Computed values

| Formula | Symmetry | Case | Method | Calculated smallest direct gap [eV] | experiment |
|---|---|---|---|---|---|
| alpha-V2O5 | Pmmn | two-dimensional crystal, 1 layer | HSE06 hybrid DFT | 3.906 | bulk V2O5 (Pmmn): smallest direct gap = 2.3 eV (powder, diffuse reflectance) |
| K2Zn6O7 | P4_2/mnm | - | PBE0@PBE | 3.327 | - |
| C | Fd-3m | - | HSE03 | 6.779 | smallest direct gap = 7.3 eV (diamond, 298 K) |
| K2CdZnBi2 | P-6m2 | (11-20) surface, 4.8 Å film | HSE06 hybrid DFT | 1.502 | - |
| HfZrO4 | P2_1 | (100) surface, 5.0 Å film | HSE06@PBE | 5.219 | - |
| MgZn4S5 | R3m | (11-20) surface, 5.8 Å film | LDA+U | 2.833 | - |
| CdPSe3 | R-3 | - | PBE0@PBE | 2.892 | - |
| SrBiO2I | Cmcm | (100) surface, 5.9 Å film | r2SCAN meta-GGA | 3.143 | - |
| AlN | - | (10-10) surface, 5.4 Å film | HSE06+D3(BJ) | 3.841 | bulk AlN (adamantine, P63mc): band gap = 6.2 eV (300 K) |
| wurtzite ZnO | P63mc | (10-10) surface, 11.4 Å film | HSE06@PBE | 2.499 | bulk ZnO (P63mc): band gap = 3.37 eV (powder, 10 K, photoluminescence) |
| rock salt PbS | - | (001) surface, 14.6 Å film | DFT (PBE) | 0.688 | bulk PbS (rocksalt, Fm-3m): smallest direct gap = 0.41 eV (300 K, direct) |
| InGaAs2 | Pmn2_1 | (100) surface, 16.5 Å film | DFT (PBEsol) | 0.658 | bulk Ga0.5In0.5As (alloy, F-43m): band gap = 0.81 eV |